DFT results

compound  space group  system  method  volume [Å³ per atom]  experimental value
MgGe2  R-3m  -  r2SCAN+SOC  20.8  -
Ag1 B2 Li1 S4  I-4  -  PET-OMat-S+D3(BJ) (machine-learned potential)  15.1  -
Se2 Ti1  R3m  -  LDA  20.2  Se2 Ti1 (P-3m1): volume = 21.60 Å³/atom (diffraction)
Ge1 O4 Si1  I41md  +1% axial strain in the [110] direction  PBEsol  8.7  -